First-principles data

crystal & space group & experiment & method & result \\
\hline
vanadium oxide (V₂O₃) & Immm & V2O3 (R-3c): volume 9.88 Å³/atom (diffraction) & vdW-DF3-opt2 & volume 10 Å³ per atom \\
copper scandium gallium sulfide (Cu₂ScGaS₄) & I-4 & - & PBEsol & shear modulus (Hill average) 19.99 GPa; Young's modulus (Hill average) 55.54 GPa; elastic constant C11 98.12 GPa; elastic constant C12 72.78 GPa; elastic constant C13 75.19 GPa \\